Calculated properties

- Sn2Co3O8 [P21/c]: PBE+U maximum spin magnetic moment on a single atom 2.910 μB
- TaPb2FeO6 [C2/m]: DFT-r2SCAN maximum spin magnetic moment on a single atom 4.140 μB; vs experiment: TaPb2FeO6 (alloy, R3m): ordered moment 3.08 μB (for Fe, 10 K, neutron powder diffraction)
- LuGdO3 [P3m1], on the lattice of GdScO3: DFT-PBEsol maximum spin magnetic moment on a single atom 6.767 μB
- CrCdF4 [I4/mcm], +3% shear strain between [110] and [001]: LDA+U maximum spin magnetic moment on a single atom 3.764 μB
- Mn2TiCa3O9 [P-3m1]: PBE+U maximum spin magnetic moment on a single atom 2.940 μB
- Ge2MoCrTe6, 2D sheet: DFT-PBE maximum spin magnetic moment on a single atom 3.135 μB
- Fe2SnF6 [P42/mnm]: PBE+U maximum spin magnetic moment on a single atom 3.780 μB
- Na5CoF8 [R-3m]: DFT-r2SCAN maximum spin magnetic moment on a single atom 3.230 μB